DFT results

Q: What does HSE06 give for KCdBiCl6 in P312?
A: The atomic volume is 32 Å3/atom.

Task: estimate the PBEsol result for Li2AlIrO4 in P2/m.
Answer: Debye temperature derived from elastic moduli 506.0 K

Q: What does MACE-MPA-0 (machine-learned potential) give for ordered Pt3Te1.5Se0.5 in R3?
A: The bulk elastic modulus is 94 GPa.

Q: What does DSH give for LiAuAl2S4 in I-4?
A: The theoretical minimum direct energy gap is 4.037 eV.

Task: estimate the LAK result for Cs2PtI2Br2 in Pmm2.
Answer: enthalpy of formation -1.4 eV atom⁻¹

Task: estimate the HSE12s result for Ta2NbWCu2 in Cmmm (on the lattice of Ta2NbWRu2).
Answer: theoretical bandgap 0.0 eV

Task: estimate the r2SCAN+rVV10 result for VPd3 in Pm-3m (remark: not the ground state; doubtful: it includes the strain energy of another functional's geometry).
Answer: enthalpy of formation -0.3 eV atom⁻¹

Task: estimate the r2SCAN result for Mg2GeO4 in Cmc21 (on the lattice of Mg2SiO4).
Answer: lowest optical phonon frequency at Γ (imaginary shown as negative) 84.04 cm^-1, direction-averaged optical dielectric constant 3.311 and isotropically averaged refractive index n(λ → ∞) 1.819
In experiments on unstrained Mg2GeO4 (spinel, Fd-3m), the refractive index is 1.768 (at 589 nm).

Q: What does HSE06 give for Li4Co in I4/m?
A: The atomic volume is 16 Å3/atom.

Task: estimate the r2SCAN result for ordered In0.5Ga0.5S in I4/mcm.
Answer: atomic volume 23 Å3/atom

Task: estimate the PBEsol result for NiCo2Pt in P4/mmm.
Answer: polycrystalline P-wave velocity 5.563 km s⁻¹, vt (polycrystal) 3.067 km s⁻¹ and Debye temperature derived from elastic moduli 447.9 K

Q: What does N12 give for PdCuIn4 in P4/mmm (remark: doubtful)?
A: The density of electronic states g(E) within roughly 0.2 eV on either side of the Fermi level is 0.340 states/eV per atom.

Task: estimate the PBEsol result for CaPtPb2O6 in Cmmm (remark: doubtful: the average over energy may be far from the value at the Fermi level itself, and can even change the other way).
Answer: density of electronic states g(E) within roughly 0.2 eV on either side of the Fermi level 0.306 states/eV per atom

Task: estimate the r2SCAN result for TaZr3C2N2 in P-6m2 (constrained to the TaNb3C2N2 lattice).
Answer: average nearest-neighbour interatomic distance 2.207 Å and average nearest-neighbor distance at the 6-coordinate Zr site 2.235 Å

Q: What does LDA give for ordered Ba0.5Sr0.25Ca0.25Te in I4/mmm (remark: doubtful: it includes the strain energy of another functional's geometry)?
A: The enthalpy of formation is -1.7 eV atom⁻¹.

Q: What does HISS give for PtRhCu10 in C2/m?
A: The atomic volume is 12 Å3/atom.

Q: What does r2SCAN+rVV10 give for Sc6AlN7 in Immm (-0.8% biaxial strain parallel to (001))?
A: The theoretical bandgap is 0.4 eV.

Q: What does PET-OMat-S (machine-learned potential) give for ordered KZnP0.5As0.5 in P-6m2?
A: The lowest optical phonon frequency at Γ (imaginary shown as negative) is 50.10 cm^-1, the average lattice thermal conductivity at 300 K is 3.110 W m-1 K-1, the κ_lat ⊥ c at 300 K is 4.125 W m-1 K-1, the c-axis lattice thermal conductivity at 300 K is 1.079 W m-1 K-1 and the average κL at 300 K (isotopically pure) is 3.165 W m-1 K-1.

Q: What does PBEsol give for Mg4Bi2O in I4/mmm?
A: The lowest optical phonon frequency at Γ (imaginary shown as negative) is 59.04 cm^-1.

Q: What does optB86b-vdW give for La2LuAlO6 in P21/c (remark: doubtful: it includes the strain energy of another functional's geometry)?
A: The enthalpy of formation is -3.6 eV atom⁻¹.

Task: estimate the HSE06 result for Na2CaSnSTe3 in Cm (+1% biaxial strain parallel to (100)).
Answer: theoretical minimum direct energy gap 1.942 eV

Q: What does PET-OMat-S+D3(BJ) (machine-learned potential) give for BaMg2Sb2 in I4/mmm?
A: The atomic volume is 30 Å3/atom.
When BaMg2Sb2 (P-3m1) is measured, the volume is 31.92 Å³/atom (diffraction).

Q: What does r2SCAN give for ordered Fe3Sn0.5Ge0.5 in P4/mmm (constrained to the Fe6GaGe lattice)?
A: The theoretical bandgap is 0.0 eV.

Q: What does HSE06 give for rhombohedral LaAlO3?
A: The theoretical bandgap is 5.3 eV.
In the lab, it shows a band gap of 5.6 eV (single crystal, optical measurement).